Compound  Symmetry  System  Functional  Remark  Result  experimental value
cubic copper(I) tetracyanoborate (CuBC4N4)  No. 215  aluminum substitutional on copper (Al_Cu), 1 in 4  hybrid DFT (HSE06)  -  computed largest gap near E_F 3.340 eV; computed energy gap between occupied and unoccupied states 0.258 eV; total spin magnetic moment of the cell 2 Bohr magnetons; largest atomic spin magnetic moment 0.154 Bohr magnetons  -
tetragonal BeAg2SiS4  No. 82  tin substitutional on silicon (Sn_Si), 1 in 5  HISS  -  computed largest gap near E_F 3.607 eV; computed energy gap between occupied and unoccupied states 3.607 eV  -
tetragonal Ge7Si3  No. 119  neutral germanium vacancy (V_Ge) (site 3 of 4), 50-atom cell  hybrid DFT (HSE06)  doubtful  computed largest gap near E_F 0.231 eV  -
tetragonal Y6ZnGeN8  No. 111  neutral zinc antisite on the yttrium site (Zn_Y) (site 3 of 3), 32-atom cell  HSE12s  -  computed largest gap near E_F 0.713 eV; computed energy gap between occupied and unoccupied states 0.000 eV; total spin magnetic moment of the cell 1 Bohr magnetons; largest atomic spin magnetic moment 0.254 Bohr magnetons  -
willemite-II trisilicon tetranitride  No. 220  neutral nitrogen vacancy (V_N), 28-atom cell  hybrid DFT (HSE06)  -  computed largest gap near E_F 2.506 eV; computed energy gap between occupied and unoccupied states 0.000 eV; total spin magnetic moment of the cell 1 Bohr magnetons; largest atomic spin magnetic moment 0.047 Bohr magnetons  undoped Si3N4 (amorphous): band gap = 5.0 eV (298 K)
hexagonal WMoS4  No. 187  bismuth substitutional on sulfur (Bi_S) (next to 3 Mo), 1 in 16  optB86b-vdW  -  computed largest gap near E_F 0.798 eV; computed energy gap between occupied and unoccupied states 0.000 eV  undoped WMoS4 (alloy, P63/mmc): band gap = 1.4 eV (photoluminescence at ambient conditions)
trigonal dimagnesium silicate (Mg2SiO4)  No. 164  gallium substitutional on silicon (Ga_Si), 1 in 6  optB86b-vdW  -  computed largest gap near E_F 4.645 eV; computed energy gap between occupied and unoccupied states 0.000 eV  undoped Mg2SiO4 (forsterite, Pnma): band gap = 8.8 eV
Hf3GeO8  I-42m  Si substituting for Ge, 1 in 4  r2SCAN0  -  computed largest gap near E_F 7.392 eV; computed energy gap between occupied and unoccupied states 7.392 eV  -